| Formula | Space group | Case | lab value | Method | Remark | Highest Γ-point phonon frequency [cm⁻¹] |
|---|---|---|---|---|---|---|
| hcp Ag | P63/mmc | - | - | SevenNet-0 (machine-learned potential) | without LO-TO splitting | 155 |
| TaLuO4 | No. 115 | P = 5 GPa | - | PBEsol | without LO-TO splitting | 682 |
| ordered AlP0.5As0.5 | No. 160 | under biaxial strain of -2.4% in the (0001) plane | - | PBE | without LO-TO splitting | 428 |
| Zn2ReLa | No. 123 | - | - | PET-OMat-S (machine-learned potential) | without LO-TO splitting | 249 |
| Cu7HgS6Te2 | No. 156 | - | - | SevenNet-0 (machine-learned potential) | without LO-TO splitting | 330 |
| hexagonal ZnSe | - | - | ZnSe (zinc blende, F-43m): highest zone-centre phonon = 205 cm⁻¹ (powder, 300 K, Raman scattering) | vdW-DF-cx | without LO-TO splitting | 219 |
| ordered Si0.5Sn0.5 | No. 166 | - | - | LDA | without LO-TO splitting | 392 |
| ordered InTe0.5Se0.5 | No. 160 | - | - | PET-OMat-S+D3(BJ) (machine-learned potential) | without LO-TO splitting | 208 |
| AlGa2P3 | No. 156 | under biaxial strain of +1% in the (0001) plane | - | CHGNet 0.3.0 (machine-learned potential) | without LO-TO splitting | 265 |
| GaAl2Sb3 | P3m1 | - | - | LDA | without LO-TO splitting | 331 |
| Sr2NCl | No. 166 | (0001) biaxial strain, ε_∥ = -4.5%, ε_⊥ = 0 | - | PBE | without LO-TO splitting | 425 |
| wurtzite GaSb | P63mc | +2.4% uniaxial strain along [11-20], other dimensions held | GaSb (F-43m): highest zone-centre phonon = 226 cm⁻¹ (by Raman scattering, on a bulk sample) | SevenNet-l3i5 (machine-learned potential) | without LO-TO splitting | 173 |
| HfSiTe | - | sheet, +0.5% biaxial strain in its plane | - | PBEsol | without LO-TO splitting | 320 |
| In2KCAs | No. 99 | - | - | PBE | without LO-TO splitting | 332 |
| ordered ScIn0.5Ga0.5O3 | No. 187 | - | - | SevenNet-0 (machine-learned potential) | without LO-TO splitting | 678 |
| ZnGeN2 | No. 160 | - | ZnGeN2 (Pna21): highest zone-centre phonon = 785.9 cm⁻¹ (single crystal, polarized micro-Raman) | revPBE+D3(BJ) | without LO-TO splitting | 754 |